SnMnAg₂Se₄ [I-42m, No. 121] was studied in HISS, where its net magnetic moment μ equals 0.6 μB/atom.
Within PBEsol, In₂AuPt₅ [I4/mmm, No. 139] is found to have a bulk resistivity at room temperature of 21 μΩ·cm.
GaIn₃Sb₂ [P-3m1, No. 164] was studied in rSCAN, where its N(E) within ~0.4 eV of EF equals 0.353 states/eV per atom and its formation energy referenced to the P63/mmc phases of In₂Sb and Ga₂Sb equals 11.46 meV/atom.
GaHf₂Sb₃ [P-4m2, No. 115] (at 1.5 GPa) was studied in r2SCAN, where its cell length a equals 3.892 Å, its lattice constant c equals 8.640 Å, its density ρ equals 10.05 g cm⁻³, its average nearest-neighbor distance equals 2.886 Å, its shortest Hf nearest-neighbour distance equals 2.953 Å and its first-shell Hf bond distance (max.) equals 3.071 Å. When GaHf2Sb3 (P-4m2) at ambient pressure is measured, a = 3.898, c = 8.627 Å (X-ray powder diffraction).
Within PBEsol, Pt₆Fe₃ScZr₂ [C2/m, No. 12] is found to have a net magnetic moment μ of 0.5 μB/atom.
ZnRh₂Mg [Fm-3m, No. 225] was studied in PBEsol, where its bulk resistivity at room temperature equals 7 μΩ·cm.
Within HSE12, CdZn3Se3Te [R3m] is found to have a computed direct band gap of 1.804 eV.
LiKHgTe [F-43m] was studied in PBEsol, where its atomic volume equals 28 Å³ per atom.
Cu₆Pt₅Co [P-62m, No. 189] was studied in PBEsol, where its B0 equals 219 GPa.
Within HSE06, Ca2BiBr [R-3m] (on the lattice of Ca2BiI) is found to have a computed direct band gap of 1.167 eV.
AlInAsSb [Pmmn, No. 59] was studied in r2SCAN, where its N(E) within ~0.2 eV of EF equals 0.335 states/eV per atom.
Within rigid-ion Morse (force field), SnSiO₄ [I-4, No. 82] (under biaxial strain of +3% in the (001) plane) (remark: doubtful) is found to have an E_strain of 7.336 meV/atom and an average in-plane normal stress (+ tensile, − compressive) of 1.732 GPa.
Within r2SCAN, SnAlMn [Pnma, No. 62] (under biaxial strain of -0.8% in the (001) plane) (remark: without LO-TO splitting) is found to have a highest-frequency Γ mode without LO–TO splitting of 382 cm^-1.
GaAg₂BSe₃S [P1, No. 1] was studied in LDA, where its atomic volume equals 20 Å³ per atom.
Within PBEsol, Al₃InP₂SbAs [Amm2, No. 38] is found to have an atomic volume of 24 Å³ per atom.
Within LDA, alpha-PdTi (under biaxial strain of -1.2% in the (100) plane) is found to have a frequency of the lowest Γ-point optical mode (negative values denote imaginary frequencies) of 77.33 cm^-1.